According to HSE06, CrTi2Te6 (P-3m1) has a calculated band gap of 0.00 eV.
At the r2SCAN level, As2 La3 N3 Ni2 (I4/mmm, #139) shows a unscreened plasma energy of free electrons of 3.00 eV, a least unscreened plasma energy over polarisations of 1.13 eV, a lowest plasmon of 12.83 eV, a sunlight absorbed by an opaque piece of 63 %, a daylight through a 10 nm film of 45 % and a width of hyperbolic range of 0.21 eV.
According to r2SCAN+rVV10, As2 La6 P1 Te3 (C2/m, #12) has a band centre from the Fermi level (filled shells, As 4p) of -2.57 eV, an electrons per atom (filled shells, P 3p) of 3.8, a band centre from the Fermi level (filled shells, P 3p) of -2.67 eV, an electrons per atom (filled shells, Te 5s) of 1.6, a band centre from the Fermi level (filled shells, Te 5s) of -11.87 eV and an electrons per atom (filled shells, Te 5p) of 4.4.
According to r2SCAN, Ge4 Li4 Sm3 (Immm, #71) has a formation energy of -0.76 eV/atom.
According to r2SCAN, Ir3 Ti4 V1 (I4/mmm, #139) has a bulk modulus of 220 GPa.
According to r2SCAN, Ge1 La3 Ni3 (C2/m, #12) has a colour CIELAB (L*) of 79, a colour CIELAB (a*) of 1, a colour CIELAB (b*) of 1 and a colour CIELAB (C*) of 2.
According to r2SCAN+U, AcV3(BO3)4 (R3) has a mean spins with what they induce (V) of 2 μB.
At the r2SCAN level, Ba4 Ir3 Lu1 O12 (R-3m, #166) shows a largest spin moment within a sphere of 0.45 μB.
According to r2SCAN, B2 Dy1 Ru3 (P6/mmm, #191) has an elastic constant (C11) of 379 GPa, an elastic constant (C12) of 192 GPa, an elastic constant (C13) of 147 GPa, an elastic constant (C33) of 419 GPa and an elastic constant (C44) of 122 GPa.
According to HSE06, Li2 Na1 O6 Rh3 (C2/m, #12) has a calculated least direct gap of 3.27 eV and a calculated band gap with spin-orbit coupling of 3.21 eV.
According to r2SCAN+U, La2CoRuO6 (P21/c) has an elastic constant (C11) of 247 GPa, an elastic constant (C12) of 149 GPa, an elastic constant (C13) of 126 GPa, an elastic constant (C22) of 198 GPa, an elastic constant (C23) of 123 GPa and an elastic constant (C33) of 269 GPa.
At the r2SCAN with spin–orbit coupling level, O2 Rb2 Sn1 (P212121, #19) shows a valence spin splitting of 0.00 meV, a valence spin splitting coefficient α of 0.06 eV Å, a conduction spin splitting of 19 meV and a conduction spin splitting coefficient α of 0.10 eV Å.
According to r2SCAN+rVV10 shifted to the HSE06 gap, Br4 Fr2 Np1 O2 (P21/c, #14) has a refractive index at long wavelengths of 1.81, an electronic permittivity of 3.28, a refractive index at 589 nm of 1.87, a birefringence at long wavelengths of 0.044, a birefringence at 589 nm of 0.074 and a Abbe number of 14.
At the r2SCAN level, Fe3 Ir1 Ti2 (P63/mmc, #194) shows an interband ε2 (3 eV) of 18 and an interband ε2 (5 eV) of 8.4.
At the r2SCAN level, Li1 O4 Rb1 Te1 (I-4, #82) shows an energy above hull of 39 meV/atom, a cohesive energy of 3.84 eV/atom, a density of 3.64 g/cm³ and a formation energy with spin-orbit coupling of -1.550 eV/atom.
According to r2SCAN+rVV10, Ba3Bi2O (Cmcm) has a mean Bader basin volume (Ba) of 29.2 Å³, a mean Bader basin volume (Bi) of 52.2 Å³ and a mean Bader basin volume (O) of 18.4 Å³.
According to r2SCAN+U, Mo2 O7 Sm2 (I41/a, #88) has a hole mass (in the ab plane) of 1.4 m_e and a hole mass (along c) of 4.4 m_e.
At the r2SCAN level, Pt3 Tc1 (I4/mmm, #139) shows an interband ε2 (0.5 eV) of 138, an interband ε2 (0.75 eV) of 127, an interband ε2 (1 eV) of 114, an interband ε2 (1.25 eV) of 90, an interband ε2 (1.5 eV) of 69 and an interband ε2 (2 eV) of 37.
According to r2SCAN, Ga1 Ge2 Ni1 Y1 (Cmmm, #65) has a resistivity times mean free path along worst axis of 34.1 ×10⁻¹⁶ Ω m².
According to r2SCAN, Bi2 Li3 Nd1 (P-3m1, #164) has a volume of 23.7 Å³/atom. In experiments on Bi2 Li3 Nd1 (P-3m1), the volume is 23.26 Å³/atom (200 K, diffraction).
At the r2SCAN+rVV10 level, Ag1 Cu2 Se4 Te1 (I-42m, #121) shows a colour CIELAB (L*) of 72, a colour CIELAB (a*) of -1, a colour CIELAB (b*) of 9 and a colour CIELAB (C*) of 9.
At the r2SCAN+rVV10 level, C8H8N2Br2 (C2/m, #12) shows a distance to the next valence band of 0.02 eV.
At the r2SCAN level, Bi6AsO12 (R-3) shows a magnetic moment of 0.00 μB/atom.
According to r2SCAN+rVV10 shifted to the HSE06 gap, indium(III) sulfide (In2S3) (P61, #169) has a refractive index at long wavelengths of 2.36, an electronic permittivity of 5.58, a refractive index at 589 nm of 2.50, a birefringence at long wavelengths of 0.038, a birefringence at 589 nm of 0.052 and an onset of direct absorption at 1 per μm of 2.85 eV. In experiments on In2S3 (I41/amd), the electronic permittivity is 6.5. In experiments on In2S3 (γ, P-3m1), the refractive index is 2.84 (300 K, Sb-doped).
According to r2SCAN, BaIn2Ge2 (Pnma) has a mean Bader charge (Ba) of 1.33 e, a mean Bader charge (In) of 0.25 e and a mean Bader charge (Ge) of -0.92 e.
According to r2SCAN, Ir2 La1 P1 Sn1 (P4/nmm, #129) has a mean Bader charge (La) of 1.64 e, a mean Bader charge (Ir) of -0.91 e, a mean Bader charge (Sn) of 0.44 e and a mean Bader charge (P) of -0.28 e.
According to HSE06, Ba1 N4 Zn1 Zr2 (Cmcm, #63) has a calculated band gap of 1.49 eV.
According to r2SCAN+U, BaMn(PO4)2 (P-3) has a hole mass (in the ab plane) of 3.9 m_e and a hole mass (along c) of 4.0 m_e.
According to r2SCAN, Ba1 Ca1 Mg2 Sn2 (P-3m1, #164) has a calculated band gap of 0.00 eV.
At the r2SCAN level, ternary skutterudite Rh2Ge3S3 (R-3, #148) shows an energy above hull of 0.0 meV/atom, a cohesive energy of 4.54 eV/atom and a density of 6.00 g/cm³. As measured, RhGe1.5S1.5 (alloy, skutterudite-type, ordered anions, R-3) has a density of 6.09 g/cm³ (298 K, X-ray density).
According to r2SCAN, FeBeSi (I4mm) has a mean Bader charge (Fe) of -1.29 e, a mean Bader charge (Be) of 1.58 e and a mean Bader charge (Si) of -0.29 e.
At the r2SCAN level, Sr3Co3N5 (P-1) shows an electrons per atom (filled shells, Co 3d) of 7.3, a band centre from the Fermi level (filled shells, Co 3d) of -3.62 eV, an electrons per atom (filled shells, N 2p) of 4.5 and a band centre from the Fermi level (filled shells, N 2p) of -3.82 eV.